DFT results

1. Bi2O2Se [C2/c]: vdW-DF2 electron effective mass m* 0.35 mₑ [experiment: Bi2O2Se (body-centred tetragonal, I4/mmm): electron mass 0.14 m_e (single crystal, in the basal plane, 10 K, ARPES)]
2. NaAgIn2Te4 [I-42m]: GGA-PBEsol (remark: doubtful: the gap is so narrow that the bands may be inverted) electron effective mass m* 0.06 mₑ
3. Cs4AlGa3H8 [Cm]: GGA-PBEsol (remark: doubtful) electron effective mass m* 0.27 mₑ
4. InGa4ScN6 [Pmm2]: GGA-PBEsol electron effective mass m* 0.20 mₑ